Calculated properties

ZrHfGe$_2$O$_8$ (C2/m), +1.5% uniaxial strain along [010], other dimensions held; HSE06@PBE; calculated smallest direct gap: 3.000 eV
HfSnO4 (Cmmm), +2% uniaxial strain along [010]; DFT (PBEsol); mean electron mass: 0.33 electron masses
PbCsBr$_2$I (P4/mmm); PET-OMat-S (machine-learned potential) (remark: without LO-TO splitting); top optical phonon: 69 cm⁻¹
Cu$_3$Ge (Pm$\bar{3}$m); DFT (PBE); volume: 13.0 Å³ per atom
orthorhombic Ca$_2$Si; PET-OMAD-S (machine-learned potential) (remark: without LO-TO splitting); top optical phonon: 262 cm⁻¹
PtFe (Pm$\bar{3}$m); MACE-MPA-0 (machine-learned potential) (remark: not the ground state); elastic constant C11: 85.87 GPa; elastic constant C12: 249.3 GPa; elastic constant C44: 105.4 GPa
BAlNP (R3m); DFT (PBEsol); lattice constant a: 3.159 Å; lattice constant c: 15.89 Å; density: 3.003 g/cm³; mean distance to the nearest neighbour: 1.766 Å; shortest distance from N to its first shell of neighbours: 1.590 Å; longest distance from N to its first shell of neighbours: 1.590 Å
Sn$_2$CN$_4$ (Aea2); RPBE; calculated smallest direct gap: 1.987 eV
β-Si$_3$N$_4$; GFN1-xTB (tight binding); volume: 11.3 Å³ per atom [lab value: volume 10.42 Å³/atom (diffraction)]
Ga7AlP3As5 (Cm); PET-OMAD-S (machine-learned potential); lowest optical phonon at the zone centre (negative if imaginary): 47.28 cm⁻¹
cubic ZnTe; DFT (PBE) (remark: without LO-TO splitting); top optical phonon: 167 cm⁻¹ [lab value: highest zone-centre phonon 177 cm⁻¹ (zinc blende, single crystal, 300 K, off-resonance Raman)]
In3AlN4 (Pm), -0.75% uniaxial strain along [010]; HSE06@PBE; calculated smallest direct gap: 1.219 eV
Na4Li2MnO4 (P42/nmc); r2SCAN meta-GGA; net moment: 0.45 μB per atom
BAlAsSb (Pmm2), +0.5% uniaxial strain along [010]; DFT (PBEsol); longest distance from As to its first shell of neighbours: 2.435 Å; mean transverse strain: -0.104 %
TiGeO$_4$ (P$\bar{4}$m2), at 8 GPa; HSE06 hybrid DFT; calculated band gap: 3.64 eV
AlHf$_5$SiC$_3$ (R3m), -1% biaxial strain in the (0001) plane; SevenNet-0 (machine-learned potential); volume: 15.4 Å³ per atom
Sr$_2$NCl (R$\bar{3}$m); PET-OMAD-S (machine-learned potential); energy of formation: -1.53 eV per atom
BaSrHfTaO6 (F-43m); DFT (PBE); energy of formation: -3.12 eV per atom
fluorite-type CoSi$_2$ (Fm$\bar{3}$m); PET-OMat-S (machine-learned potential) (remark: without LO-TO splitting); top optical phonon: 342 cm⁻¹
ZnHgSTe (P3m1), at 6 GPa; HSE06 hybrid DFT (remark: doubtful: the step to a band edge, which was taken from another method's bands, may not hold here); calculated band gap: 0.00 eV
ZrHf$_3$CN$_3$ (Pm), +1.6% uniaxial strain along [100]; DFT (PBEsol); density of states within about 0.2 eV of the Fermi level: 0.267 states/eV per atom; energy relative to the unstrained cell: 4.669 meV/atom; uniaxial stress, positive in tension: 8.209 GPa
PbSi3C (C2/m); DFT (PBE); mean distance from the Pb site to its 4 nearest neighbours: 2.970 Å
wurtzite GaN (P6$_3$mc), +1% biaxial strain in the (0001) plane; GFN1-xTB (tight binding); volume: 13.2 Å³ per atom [lab value: unstrained GaN (P63mc): volume 11.52 Å³/atom (diffraction)]
cubic SnK$_2$Br$_6$ (Fm$\bar{3}$m); DFT (PBE); density: 3.518 g/cm³; mean distance to the nearest neighbour: 2.910 Å; lattice constant a: 10.85 Å; shortest distance from Sn to another atom: 2.645 Å [lab value: a = 10.5 Å (J1_1 (K2PtCl6 type), diffraction); SnK2Br6 (phase not stated): density 3.783 g/cm³]
Sn$_2$GeSiO$_8$ (Imm2), -3.6% biaxial strain in the (001) plane; rigid-ion Morse (force field); energy relative to the unstrained cell: 40.44 meV/atom; mean in-plane stress, positive in tension: -18.22 GPa
CaF2 (P42/mnm), +3.6% biaxial strain in the (001) plane, other dimensions held; HSE06@PBE; calculated band gap: 8.69 eV [lab value: unstrained CaF2 (Fm-3m): band gap 12.6 eV]
AgLiH$_2$O$_2$ (Pm); revPBE (remark: doubtful: it includes the strain energy of another functional's geometry); energy of formation: -0.83 eV per atom
face-centered cubic Ta; ADP (force field) (remark: doubtful: the cell is unstable against strain in DFT); elastic constant C11: 85.59 GPa; elastic constant C12: 137.6 GPa; elastic constant C44: 84.18 GPa
cubic perovskite ZrBaO$_3$, started as R3m; DFT (PBE) (remark: without LO-TO splitting); top optical phonon: 468 cm⁻¹ [lab value: highest zone-centre phonon 520 cm⁻¹ (cubic perovskite, ceramic, IR spectroscopy)]
Mg2TiSiO6 (R3); DFT (PBEsol); calculated band gap: 3.37 eV
GaAl2P3 (I-4m2); DFT (PBEsol); calculated smallest direct gap: 1.730 eV
Sn$_2$Cu$_5$Ag (Pm), +2.4% uniaxial strain along [001], other dimensions held; revPBE; calculated band gap: 0.00 eV